CmPt2Sn in P63/mmc was studied in DFT-r2SCAN, where its platinum electric field gradient (Vzz) equals -3.80 ×10²¹ V/m² and its η of the EFG at Pt equals 0.05. Within DFT-r2SCAN, GaN with an amorphous Al0.9Ge0.1O1.55 overlayer (remark: a learned potential made the glass) is found to have a volumetric mass density of the gate dielectric of 3.108 g cm⁻³ and an optical permittivity of the dielectric of 2.696. Within r2SCAN+rVV10, hexagonal CdS(11-20) on a trigonal GeO2(10-11) substrate is found to have a W_sep of 0.38 J m-2 and an interfacial dipole shift of -0.42 eV. Within DFT-HSE06, Ni3Cr2V(PO4)6 in R3 is found to have a largest unsigned sphere-projected magnetic moment among chromium sites of 2.69 μB, a largest unsigned sphere-projected magnetic moment among nickel sites of 2.10 μB and a largest unsigned sphere-projected magnetic moment among oxygen sites of 0.16 μB. The 197Au Mössbauer spectrum of Sr2PdAu in P21/m was studied in DFT-r2SCAN, where its Mössbauer quadrupole splitting of gold equals 2.00 mm/s, its gold electric field gradient (Vzz) equals 18.3 ×10²¹ V/m² and its η of the EFG at Au equals 0.44. Within r2SCAN+rVV10, HgCd2Te2Se in Cmc21 is found to have an rms vibrational amplitude of Hg in the a direction at 298 K of 0.193 Å, a root-mean-square displacement of mercury atoms along b at 298 K of 0.200 Å, a root-mean-square displacement of mercury along the c axis at 298 K of 0.194 Å, an rms vibrational amplitude of Cd in the a direction at 298 K of 0.160 Å, a root-mean-square displacement of cadmium atoms along b at 298 K of 0.164 Å and a root-mean-square displacement of cadmium along the c axis at 298 K of 0.165 Å. CuVO4 in Imma (600 K) was studied in r2SCAN+rVV10, where its median heat-carrier MFP equals 4.4 nm, its median vg of heat-carrying phonons equals 3.7 km/s and its median lifetime of heat-carrying phonons equals 1.0 ps. the NaYS2(0001)/CrGeTe3(0001) heterointerface was studied in r2SCAN+rVV10 with HSE06 band edges, where its VBO (NaYS2 − CrGeTe3) equals 0.10 eV and its CBO (NaYS2 − CrGeTe3) equals 2.73 eV. Within r2SCAN+rVV10, Ge4Te3Se in R3m is found to have a per-axis rms displacement of Ge atoms from equilibrium at 0 K of 0.049 Å, a per-axis rms displacement of Te atoms from equilibrium at 0 K of 0.040 Å and a per-axis rms displacement of Se atoms from equilibrium at 0 K of 0.048 Å. Within DFT-HSE06, Sr4N2F5 in Immm is found to have a calculated band gap of 0.68 eV. Ca4BiSbS in I4mm was studied in HSE06 + SOC, where its intrinsic S at T = 600 K (DOS scattering model) equals 210 μV K⁻¹ and its intrinsic S at T = 900 K (DOS scattering model) equals 158 μV K⁻¹. Within r2SCAN + SOC, SnSb2Te4 in R-3m (remark: The undoped crystal's own electrons and holes change the coefficient by 10 μV/K or more up to 10¹⁸ per cm³ at 300 K, up to 10¹⁹ at 600 K and up to 10²⁰ at 900 K, and the second set's often at heavier doping and lower temperature too. Those values hang on the gap, and on giving electrons and holes the same relaxation time. r2SCAN usually makes a gap too narrow. HSE06 gives these bands a gap of 0.12 eV) is found to have a 300 K intrinsic carrier concentration of 4.1e+17 per cm³. Within DFT-r2SCAN, EuIrSi3 in I4mm is found to have a root-mean-square displacement of europium along the c axis at 298 K of 0.073 Å, a square root of the mean-square displacement (MSD) of Eu along an axis normal to c at 298 K of 0.074 Å, a root-mean-square displacement of iridium along the c axis at 298 K of 0.057 Å, a square root of the mean-square displacement (MSD) of Ir along an axis normal to c at 298 K of 0.059 Å, a root-mean-square displacement of silicon along the c axis at 298 K of 0.072 Å and a square root of the mean-square displacement (MSD) of Si along an axis normal to c at 298 K of 0.087 Å. Within r2SCAN + SOC, Mn2FeIr9 in P4/mmm is found to have an anisotropy constant K of -7.91 MJ/m³ and a magnetocrystalline anisotropy energy of -2.7 meV per magnetic atom. C14H13BrHgI2N4 in P-1 was studied in r2SCAN+rVV10, where its mercury electric field gradient (Vzz) equals 23.1 ×10²¹ V/m², its η of the EFG at Hg equals 0.32, its modulus of the mercury nuclear quadrupole coupling e²Qq/h equals 216 MHz and its maximum mercury nuclear quadrupole resonance (NQR) frequency equals 110 MHz. 193Ir Mössbauer spectroscopy of Rh2IrIn4 in R-3m was studied in DFT-r2SCAN, where its Mössbauer quadrupole splitting of iridium equals -0.19 mm/s, its iridium electric field gradient (Vzz) equals -1.26 ×10²¹ V/m² and its η of the EFG at Ir equals 0.00. A substitutional nickel impurity at the silicon site in melt-quenched amorphous La2Si2O7 (⟨…⟩ over sites) was studied in DFT-r2SCAN (remark: the same calculation in HSE06 failed its lab check; a learned potential made the glass), where its (−2/−1) thermodynamic transition level above the valence band edge equals 1.92 eV and its (−3/−2) thermodynamic transition level above the valence band edge equals 3.55 eV. Within r2SCAN + SOC, Ta3VMoSe10 in R3m is found to have an orbital magnetic moment of vanadium with spins along the b axis of 0.001 μB. Within DFT-r2SCAN, La2YAu3 in Cmmm is found to have a η of the EFG at La of 0.27. Within r2SCAN+U, MgMnP4O12 in C2/c (at 600 K) is found to have a median heat-carrier MFP of 1.8 nm, a median vg of heat-carrying phonons of 2.5 km/s and a median lifetime of heat-carrying phonons of 0.85 ps. O on N's site in Mg3MoN4 in Pmn21 (site 4b at 0.23 0.68 0.6, in equilibrium with the phases into which the crystal would decompose) was studied in r2SCAN with HSE06 band edges (remark: further charges may be stable), where its formation energy at the VBM for charge state +1 equals -1.01 eV. Within HSE06 + SOC, free carriers (electrons) in ordered MgTe0.5S0.5 in I-42d is found to have a peak thermoelectric power factor per relaxation time at 300 K for a thermopower magnitude of 100 μV/K or more of 1.9 ×10¹⁰ W/(m K² s) and a peak thermoelectric power factor per relaxation time at 600 K for a thermopower magnitude of 100 μV/K or more of 22 ×10¹⁰ W/(m K² s). Within DFT-r2SCAN, the 193Ir Mössbauer spectrum of Sr3Ir2In3 in Cmcm is found to have a Mössbauer quadrupole splitting of iridium of -1.63 mm/s, an iridium electric field gradient (Vzz) of -10.5 ×10²¹ V/m² and a η of the EFG at Ir of 0.23. Within r2SCAN + SOC, holes in Ta3S2 in Aem2 (remark: The undoped crystal's own electrons and holes change the coefficient by 10 μV/K or more up to 10²⁰ per cm³ at 300 K, up to 10²⁰ at 600 K and up to 10²¹ at 900 K, and the second set's often at heavier doping and lower temperature too. Those values hang on the overlap, and on giving electrons and holes the same relaxation time. r2SCAN can close a real gap) is found to have a thermopower S with 1e+18 carriers/cm³ at 300 K of 6 μV K⁻¹. Within DFT-r2SCAN, Ca2PdPt2 in C2/c is found to have a platinum electric field gradient (Vzz) of 26.8 ×10²¹ V/m² and a η of the EFG at Pt of 0.83. the Pb2ZrTiO6(110) [perovskite (100)]/Ca3WO6(001) heterointerface was studied in r2SCAN+rVV10 with HSE06 band edges (remark: this method missed its lab check), where its CBO (Pb2ZrTiO6 − Ca3WO6) equals -0.23 eV. Within DFT-r2SCAN, Pd2Pt4In2B in I4/mmm is found to have a platinum electric field gradient (Vzz) of -10.4 ×10²¹ V/m² and a η of the EFG at Pt of 0.52. V2OF4 in C2/c was studied in r2SCAN+U shifted to the HSE06 gap, where its Abbe number Vd equals 3.8. Nb4AuC3 in P63/mmc was studied in DFT-r2SCAN, where its shear modulus G equals 103 GPa, its Young's modulus (Y) equals 270 GPa and its universal elastic anisotropy (AU) equals 0.39. CsLaZnTe3 in Cmcm was studied in HSE06 + SOC, where its 900 K intrinsic carrier concentration equals 2.9e+14 per cm³. Within G0W0@PBE, zircon-type DyVO4 (based on the r2SCAN crystal structure) (remark: 4f levels left out) is found to have a calculated band gap of 4.93 eV. In experiments on DyVO4 (I41/amd), the band gap is 3.65 eV (powder, diffuse reflectance). SrAlON in Pca21 was studied in DFT-r2SCAN, where its refractive index na (E ∥ a) equals 1.950, its refractive index for light polarized along the b axis equals 1.997 and its refractive index for polarisation parallel to the c-axis equals 1.954.